Simulation summary

compound; space group; system; measured; method; remark; result
Zn2OSe; I-42d; -; -; sX-LDA; -; "computed max. energy gap near E_F 1.645 eV; computed energy gap between occupied and unoccupied states 1.645 eV"
ordered Hg0.25Zn0.75Se0.25Te0.75; P3m1; -; -; hybrid DFT (HSE06); -; "computed max. energy gap near E_F 0.696 eV; computed energy gap between occupied and unoccupied states 0.696 eV"
InGeS3; -; 2D sheet; -; HISS; -; "computed max. energy gap near E_F 3.047 eV; computed energy gap between occupied and unoccupied states 3.047 eV"
Zn2GeO4; R-3; Ga substituting for Ge, 1 in 6; undoped Zn2GeO4 (R-3): band gap 4.68 eV; DD-PBE0; -; "computed max. energy gap near E_F 3.133 eV; computed energy gap between occupied and unoccupied states 1.743 eV; net spin magnetization integrated over the cell 1 Bohr magnetons; maximum local spin moment 0.654 Bohr magnetons"
ZrSeTe; -; neutral Va_Te defect in a sheet, 36-atom cell; -; SOGGA; -; "computed max. energy gap near E_F 0.316 eV; computed energy gap between occupied and unoccupied states 0.000 eV"
RbLiCrO4; P63; Pt substituting for Li, 1 in 6; -; DD-r2SCANH; -; "computed max. energy gap near E_F 4.591 eV; computed energy gap between occupied and unoccupied states 4.591 eV; net spin magnetization integrated over the cell 1 Bohr magnetons; maximum local spin moment 0.946 Bohr magnetons"
2H-SnS2; -; As_S defect, 1 in 18; undoped SnS2 (P-3m1): optical gap 2.29 eV (300 K, piezoreflectance); HSE06+D3(BJ); -; "computed max. energy gap near E_F 1.369 eV; computed energy gap between occupied and unoccupied states 0.000 eV"
ilmenite-type ZnGeO3; R-3; Hf_Zn defect, 1 in 8; -; DFT (r2SCAN); -; "computed max. energy gap near E_F 2.076 eV; computed energy gap between occupied and unoccupied states 1.233 eV"
Ra2YOsO6; Fm-3m; -; -; HISS; not the ground state; "computed max. energy gap near E_F 2.744 eV; computed energy gap between occupied and unoccupied states 2.744 eV; maximum local spin moment 1.755 Bohr magnetons"
scheelite ZrGeO4; -; Pb_Ge defect, 1 in 4; -; hybrid DFT (HSE06); -; "computed max. energy gap near E_F 4.409 eV; computed energy gap between occupied and unoccupied states 4.409 eV"
CuZnF5; C2/c; neutral Va_F defect (site 1 of 3), 28-atom cell; -; hybrid DFT (HSE06); not the ground state; "computed max. energy gap near E_F 2.171 eV; computed energy gap between occupied and unoccupied states 0.000 eV; net spin magnetization integrated over the cell 5 Bohr magnetons; maximum local spin moment 1.310 Bohr magnetons"
CsAg3F6; P1; neutral Ag_i defect, 30-atom cell; -; r2SCAN+D3(BJ); doubtful: the moment doesn't fit the electron count, so bands are partly filled on this k-mesh; "computed max. energy gap near E_F 1.274 eV; computed energy gap between occupied and unoccupied states 0.000 eV"
Ba3NiO4; R-3c; Cs_Ba defect, 1 in 12; -; WC; -; "computed max. energy gap near E_F 0.490 eV; computed energy gap between occupied and unoccupied states 0.000 eV"
Ba2Ag2Se3; P-1; Ni_Ag defect (site 2 of 2), 1 in 8; -; HSE12; -; "computed max. energy gap near E_F 2.189 eV; computed energy gap between occupied and unoccupied states 2.189 eV; net spin magnetization integrated over the cell 1 Bohr magnetons; maximum local spin moment 0.993 Bohr magnetons"
Li5HF4; R-3m; -; -; TASK; -; "computed max. energy gap near E_F 7.639 eV; computed energy gap between occupied and unoccupied states 7.639 eV"
ordered Zr0.25Ti0.75Se2; -; neutral Va_Ti defect in a sheet, 36-atom cell; -; hybrid DFT (HSE06); doubtful: a hybrid seldom loses a moment, so this one has probably kept a false state from its start; "computed max. energy gap near E_F 0.447 eV; net spin magnetization integrated over the cell 0.000 Bohr magnetons; maximum local spin moment 0.000 Bohr magnetons"
CsKZnSn; Ama2; neutral Va_Sn defect, 32-atom cell; -; GW (G0W0@r2SCAN); doubtful; "computed max. energy gap near E_F 0.516 eV; computed energy gap between occupied and unoccupied states 0.516 eV"
ordered Cd2Sn2.5Ge0.5O8; P-1; neutral Va_O defect (site 7 of 8), 26-atom cell; -; RS-DDH; doubtful; computed max. energy gap near E_F 1.409 eV
YSc4In3N8; P2/m; P_N defect (next to 4 In and 2 Sc), 1 in 16; -; hybrid DFT (HSE06); -; "computed max. energy gap near E_F 1.636 eV; computed energy gap between occupied and unoccupied states 1.636 eV"
SiTe2; C2/c; neutral Si_i defect, 36-atom cell; -; HSE06+D3(BJ); doubtful; computed max. energy gap near E_F 0.511 eV
ordered In0.5Ga0.5P; P-4m2; Al_Ga defect (site 3 of 3), 1 in 8; undoped In0.5Ga0.5P (alloy, F-43m): band gap 1.9 eV (295 K); HSEsol; -; "computed max. energy gap near E_F 1.857 eV; computed energy gap between occupied and unoccupied states 1.857 eV"
johachidolite CaAlB3O7; -; -; -; DSH; -; "computed max. energy gap near E_F 9.351 eV; computed energy gap between occupied and unoccupied states 9.351 eV"
CaGa4O7; C2/c; -; -; PBE0; -; "computed max. energy gap near E_F 5.194 eV; computed energy gap between occupied and unoccupied states 5.194 eV"
CdGeN2; I-42d; Ag_Cd defect, 10% Ag; -; DFT (PBEsol); -; "computed max. energy gap near E_F 0.257 eV; computed energy gap between occupied and unoccupied states 0.042 eV"
ordered Mg0.5Zn0.5O; P-4m2; neutral Zn_Mg defect, 32-atom cell; Mg0.5Zn0.5O (alloy): band gap 4.5 eV (film, metastable solid solution); HISS; -; "computed max. energy gap near E_F 4.269 eV; computed energy gap between occupied and unoccupied states 4.269 eV"
GaAl5P3Sb3; Pmm2; Ge_P defect (site 2 of 2), 1 in 6; -; HLE17; -; "computed max. energy gap near E_F 0.993 eV; computed energy gap between occupied and unoccupied states 0.000 eV"
α-MoTe2; -; vanadium-for-Mo substitution, 1 in 8; undoped MoTe2 (2H, P63/mmc): band gap 0.88 eV (300 K, infrared measurement at ambient conditions); r2SCAN+rVV10; doubtful: the moment doesn't fit the electron count, so bands are partly filled on this k-mesh; "computed max. energy gap near E_F 0.486 eV; computed energy gap between occupied and unoccupied states 0.000 eV"
Sr3Al2P4; C2/c; Ti substituting for Al, 12.5% Ti; -; hybrid DFT (HSE06); doubtful; computed max. energy gap near E_F 1.311 eV
fergusonite GdNbO4; -; Au_Nb defect, 1 in 4; undoped GdNbO4 (monoclinic fergusonite, C2/c): band gap 4.93 eV (powder, UV-vis diffuse reflectance); r2SCANh; -; "computed max. energy gap near E_F 2.696 eV; computed energy gap between occupied and unoccupied states 2.696 eV; net spin magnetization integrated over the cell 28 Bohr magnetons; maximum local spin moment 6.940 Bohr magnetons"
ScVO4; Cmcm; Ti_V defect, 1 in 6; undoped ScVO4 (I41/amd): optical gap 3.49 eV (77 K, lowest band of the luminescence excitation spectrum); DSH; -; "computed max. energy gap near E_F 3.697 eV; computed energy gap between occupied and unoccupied states 1.256 eV; net spin magnetization integrated over the cell 1 Bohr magnetons; maximum local spin moment 0.463 Bohr magnetons"
Sn2TiO4; P4_2/mbc; W_Ti defect, 1 in 4; Sn2TiO4 (P42/mbc): optical gap 1.5 eV (roughly, the onset of the photovoltage, at an unstated temperature, by surface photovoltage spectroscopy, on a powder); MS0; doubtful; computed max. energy gap near E_F 0.639 eV
Sr2MoO5; C2/m; Y substituting for Sr (6-fold site), 1 in 8; -; hybrid DFT (HSE06); -; "computed max. energy gap near E_F 2.146 eV; computed energy gap between occupied and unoccupied states 1.905 eV; net spin magnetization integrated over the cell 1 Bohr magnetons; maximum local spin moment 0.460 Bohr magnetons"